Computed values

According to PBEsol, fluorite-type stannic oxide (remark: doubtful) has a Poisson's ratio (Voigt–Reuss–Hill average) of 0.363. When SnO2 (P42/mnm) is measured, the Poisson's ratio is 0.29 (single crystal, Voigt-Reuss-Hill average of ultrasonic elastic constants).
According to LDA, CsAu (caesium auride) [Pm-3m, No. 221] has a length of lattice vector a of 4.056 Å, a mass density of 8.209 g/cm3, a ⟨dNN⟩ of 3.513 Å, a minimum distance from Au to its nearest neighbors of 3.513 Å and a longest center-to-vertex distance in the Au coordination polyhedron of 3.513 Å. In experiments on it, a = 4.262 Å (CsCl type) and the density is 7.065 g/cm³ (CsCl type).
According to MACE-MPA-0 (machine-learned potential), InGaAlSb3 [P3m1, No. 156] (remark: without LO-TO splitting) has a highest optical phonon frequency at Γ of 287 1/cm.
According to HSE06+D3(BJ)-ATM, γ-InSe [R3m] (+1.6% uniaxial strain along [11-20], other dimensions held) has a calculated electronic band gap of 0.88 eV. Experimentally, unstrained InSe (γ, R3m) has a band gap of 1.25 eV (single crystal, 298 K, PL peak energy, exfoliated multilayer flake about 20 nm thick, photoluminescence).
According to r2SCAN, CrSi2-type tantalum digermanide has a density of states within about 0.2 eV of the Fermi energy of 0.341 states/eV per atom.
According to PBEsol, TaNb3Co12 [Pmm2] (-2.4% uniaxial strain along [010]) has a cell volume per atom of 11.5 A^3/atom.
At the PBE+U level, Cr2AuO4 [Fd-3m, No. 227] shows a length of lattice vector a of 8.763 Å.
According to PBEsol, ordered Sn0.1Si0.9 [I-4, No. 82] has a polycrystalline shear wave velocity of 4.389 km s⁻¹ and a Debye characteristic temperature from elastic data of 523.1 K.
According to MACE-MPA-0 (machine-learned potential), ordered CuS0.5Se0.5 [P-6m2, No. 187] (remark: without LO-TO splitting) has a highest optical phonon frequency at Γ of 323 1/cm.
According to r2SCAN, MnTiO3 (manganese(II) titanate) [R3c, No. 161] (-2.25% biaxial strain in the (0001) plane, other dimensions held) has a calculated electronic band gap of 1.02 eV.
At the PBE level, NiAs-type MoN [P63/mmc] (+2.25% uniaxial strain along [0001]) shows a density of states within about 0.2 eV of the Fermi energy of 0.518 states/eV per atom, a mean magnitude of the group velocity on the Fermi surface of 6.629 10⁵ m/s and a longitudinal stress in uniaxial tension (+) or compression (−) of 14.63 GPa.
According to revPBE, TiNi (nickel titanium) [P4/nmm, No. 129] has a cell volume per atom of 13.9 A^3/atom. Measurements on TiNi (P21/m) find a volume of 13.69 Å³/atom (diffraction).
At the PBEsol level, Al3PAs2 [P3m1, No. 156] (+1% biaxial strain in the (0001) plane) shows a static εr of 11.3.
At the PBEsol level, Cd3MnO4 [Pm-3m, No. 221] shows a length of lattice vector a of 4.644 Å, a mass density of 7.564 g/cm3, a ⟨dNN⟩ of 2.322 Å, a minimum distance from Cd to its nearest neighbors of 2.322 Å and a longest center-to-vertex distance in the Cd coordination polyhedron of 2.322 Å.
According to PBE, Ba2ScSbO6 [Fm-3m, No. 225] has an E_form of -2.65 eV per atom.
According to SevenNet-l3i5 (machine-learned potential), Hf2Zr3Ti3N8 [P2/m, No. 10] has a cell volume per atom of 11.2 A^3/atom.
At the PBEsol level, VSe (vanadium(II) selenide) [P63/mmc, No. 194] (remark: not the ground state) shows a density of states within about 0.2 eV of the Fermi energy of 0.989 states/eV per atom, a mean magnitude of the group velocity on the Fermi surface of 2.524 10⁵ m/s, a spin polarization near EF of 44.24 % and a max. atomic spin moment ms of 1.742 μ_B.
At the PBEsol level, AgCuI2 [P3m1, No. 156] shows a cell volume per atom of 29.9 A^3/atom.
According to RPBE, Sn6GePb9 [R3m] has a density of states within about 0.4 eV of the Fermi energy of 0.293 states/eV per atom.
According to HSE06@PBE, InGa3Se4 [Cm] (+0.75% uniaxial strain along [100]) has a calculated electronic band gap of 1.28 eV.
According to PBEsol, ZrSi2C2Sn [Imm2, No. 44] (on the lattice of GeSi2C2Sn) has a density of states within about 0.2 eV of the Fermi energy of 0.590 states/eV per atom.
According to SevenNet-l3i5 (machine-learned potential), Mn3Ga [P21/m, No. 11] (remark: doubtful) has a cell volume per atom of 12.0 A^3/atom.
According to PBEsol, NiAl7 [C2/m, No. 12] (-2.25% biaxial strain in the (001) plane, other dimensions held) has a ⟨dNN⟩ of 2.632 Å, a minimum distance from Ni to its nearest neighbors of 2.543 Å and a longest center-to-vertex distance in the Ni coordination polyhedron of 2.757 Å.
At the LDA level, ZrN [F-43m] shows an E_form of -1.74 eV per atom. In the lab, ZrN (Fm-3m) shows a formation enthalpy of -368.4 kJ/mol (298 K).
At the WC level, Co4Pd3Ni [Amm2, No. 38] (-3% biaxial strain in the (001) plane, other dimensions held) shows a net spin moment of 1.07 Bohr magnetons per atom.
According to PET-OMAD-S (machine-learned potential), SiP2O7 [P63/m] (-1% biaxial strain in the (0001) plane) has a strain energy Es of 1.050 meV per atom and an average of the two in-plane principal stresses (tension taken as positive) of -1.452 GPa.
At the PBE level, ordered Hg0.5Zn0.5S [P63mc, No. 186] (at 1.5 GPa) shows an electron effective mass of 0.07 m_0.
According to r2SCAN, Zn5S4Se [I-4m2] (+2.4% biaxial strain in the (001) plane, other dimensions held) has an electron effective mass of 0.17 m_0.
At the PBEsol level, ScInO3 [R32, No. 155] shows an electron effective mass of 0.34 m_0.
According to PBE+D3(BJ), AgSbF2Br2 [P4mm, No. 99] (-0.5% biaxial strain in the (001) plane) has a length of lattice vector a of 3.858 Å, a cell length c of 8.552 Å, a mass density of 5.577 g/cm3, a ⟨dNN⟩ of 2.481 Å, a minimum distance from Sb to its nearest neighbors of 2.172 Å and a longest center-to-vertex distance in the Sb coordination polyhedron of 2.172 Å.
According to SevenNet-l3i5 (machine-learned potential), a sheet of WSe2 (+0.5% biaxial strain in its plane) (remark: without LO-TO splitting) has a highest optical phonon frequency at Γ of 292 1/cm.
According to PBEsol, ThP2 [P4/nmm, No. 129] has a cell volume per atom of 21.1 A^3/atom.